Calculated properties

## MoMgN2 [#194]
r2SCAN results
lattice constant a: 2.909 Å
lattice constant c: 10.53 Å
density: 6.382 g/cm³
mean distance to the nearest neighbour: 2.126 Å
observed: a = 2.911, c = 10.55 Å (powder XRD)

## Cu2Mg2Ba3P4 [#164]
TASK results
hole mass (harmonic mean over directions): 0.253 m_e

## InAg5 [#187]
HSE06 results
formation energy: 0.02 eV per atom

## ZnZr2 [#139]
PBEsol results
remark: without LO-TO splitting
highest zone-center phonon: 197 cm⁻¹